SevenNet-l3i5 (machine-learned potential) predicts that Ru3PtNi2 (P3m1, trigonal) (remark: without LO-TO splitting) has a highest optical phonon frequency at Γ of 316 cm⁻¹.
DFT-PBEsol predicts that PbMg2Cl6 (P-31m) (remark: without LO-TO splitting) has a highest optical phonon frequency at Γ of 288 cm⁻¹.
DFT-PBEsol gives Sc4ZrZn5 (P4/mmm, tetragonal) (remark: without LO-TO splitting) a highest optical phonon frequency at Γ of 218 cm⁻¹.
Measurements on CO2 (alpha-CO2 (cubic), Pa-3) find a highest zone-centre phonon of 2344 cm⁻¹ (film, 65 K, infrared transmission spectroscopy). HSE06+D3 predicts that CO2-III (Cmce) (at 6 GPa) (remark: without LO-TO splitting) has a highest optical phonon frequency at Γ of 2480 cm⁻¹.